Computed values

Compound	Space group	Case	Method	Average volume per atom [Å³ per atom]	lab value
Cs2PbCl5Br	#107	-	r2SCAN meta-GGA	33.5	-
Au2CuAlTe4	#39	pressurized to 1 GPa	r2SCAN meta-GGA	28.1	-
MgCdGe	#216	uniaxial strain ∥ [111]: +0.75%	MS0	22.0	-
ordered SnReSe2.5Te1.5	#156	pressurized to 4 GPa	rev-vdW-DF2	23.1	-
ordered Cd0.4Hg0.6S	#160	uniaxial strain ∥ [1-100]: +1.2%	r2SCAN meta-GGA	26.0	-
InCuTiCl6	P312	-	HSE06 hybrid DFT	27.5	-
PdPt2Sb2	R-3m	-	r2SCAN meta-GGA	19.9	-
Ta4MoRuC2N4	#8	+0.5% biaxial strain parallel to (001)	AM05	11.3	-
corundum-type V2O3	R-3c	-0.5% biaxial strain in the (11-20) plane	r2SCAN meta-GGA	10.0	unstrained V2O3 (R-3c): volume = 9.86 Å³/atom (diffraction)
ordered YSc0.5In0.5N2	#12	-	PET-OMat-S+D3(BJ) (machine-learned potential)	13.2	-
Ti3Co2Cu	P4/mmm	-	HSE06 hybrid DFT	13.2	-
MnFe5CoGe	#10	-	SevenNet-0 (machine-learned potential)	11.6	-
C6H14N4O6	#14	+3% biaxial strain parallel to (100)	PET-MAD-S 1.6+D3(BJ) (machine-learned potential)	8.7	unstrained C6H14N4O6 (P21/c): volume = 9.46 Å³/atom (300 K, diffraction)
Mg3Pd4Pb2	#164	-	HSEsol	17.5	-
Ca2Sc2O5	#123	-	r2SCAN+rVV10	13.5	-
ordered Zn0.25Cd0.75Te	#221	-	DFT (PBEsol)	26.0	-
Ba2LuBiO6	#148	-	DFT (PBEsol)	15.4	-
AlB2	#191	-	DFT-LDA	8.3	-
AuAg	#11	-	r2SCAN meta-GGA	17.4	-
Pd2NiSn	P4/mmm	-	r2SCAN meta-GGA	15.0	-
Ir3CuAl6	#156	-	r2SCAN meta-GGA	15.4	-
Br3F	#36	-	PET-MAD-S 1.6+D3(BJ) (machine-learned potential)	27.5	-
TaNi7	#187	-	HSE06 hybrid DFT	11.2	-
Pd6Cu2Zn	#69	-	r2SCAN+rVV10	13.8	-